Crystal, Space group, System, experiment, Functional, Result
trigonal ordered ZrGe₀.₇₅Sn₀.₂₅, "P3m1, trigonal", -, -, optB88-vdW, V/N 22.6 Å³ per atom
tetragonal HfGeSi₂O₈, "I4̄m2, tetragonal", -, -, GGA-PBEsol, V/N 10.2 Å³ per atom
tetragonal MgPbZn₂Te₄, "P4̄m2, tetragonal", -, -, PBE+D3, formation energy per atom -0.37 eV per atom
tetragonal ordered Ta₂.₅Nb₀.₅Sb, "P4̄m2, tetragonal", -, -, LAK, average DOS within approximately ±0.2 eV of the Fermi level 0.334 states/eV per atom
SnGe3O8, Cmmm, -2.4% uniaxial strain along [010], -, rigid-ion Morse (force field), V/N 9.8 Å³ per atom
trigonal Ti₅TaAl₂C₄, "P3m1, trigonal", +2.4% biaxial strain in the (0001) plane, -, r²SCAN, relative change in the (0001) interplanar spacing -1.209 %
WTeSe, -, "nanosheet, on the lattice of WTeS", -, GGA-PBE, ionization potential 4.71 eV
tetragonal ordered Ga₂P₀.₅Sb₀.₅Bi, "I4̄2m, tetragonal", +1.5% uniaxial strain along [001], -, GGA-PBEsol, cell parameter a 6.002 angstrom; c lattice constant 12.30 angstrom; ρ_calc 6.369 g/cm^3; avg. NN distance rNN 2.514 angstrom; distance from phosphorus to the closest atom in its first coordination shell 2.402 angstrom; longest P–X distance (X = first-shell neighbor) 2.402 angstrom
orthorhombic HfF₂I₂, "Cmmm, orthorhombic", at 0.5 GPa, -, HSE06@PBE, calculated VBM–CBM gap 2.70 eV
B4 magnesium oxide, -, at 1.5 GPa, -, PBEsol+D3, hole conductivity effective mass (directional harmonic mean) 0.840 m_e
RuNbO4, Cmmm, at 15 GPa, -, GGA-PBE, V/N 10.8 Å³ per atom
orthorhombic ZnGaAlO₄, "Imma, orthorhombic", +2.4% biaxial strain in the (001) plane, -, HSE06@PBE, calculated VBM–CBM gap 4.86 eV
2H-zinc sulfide, -, +0.75% biaxial strain in the (10-10) plane, unstrained ZnS (P63mc): electron mass 0.28 m_e (experimental value quoted from Madelung's 1992 compilation), PBEsol+D3, electron effective mass 0.17 m_e
rhombohedral Cs₂ZnSeSO₆, "R3̄m, rhombohedral", R-3m order with 100% unlike pairs, -, GGA-PBEsol, V/N 16.9 Å³ per atom
orthorhombic ordered KAuI₁.₅Br₁.₅, "Fmm2, orthorhombic", -, -, HSE, calculated VBM–CBM gap 0.91 eV
ZrWMo2N4, P-3m1, -2.4% biaxial strain in the (0001) plane, -, PET-OMat-S (machine-learned potential), E_strain 24.37 meV atom⁻¹; direction-averaged in-plane stress σip (positive for tension) -16.53 GPa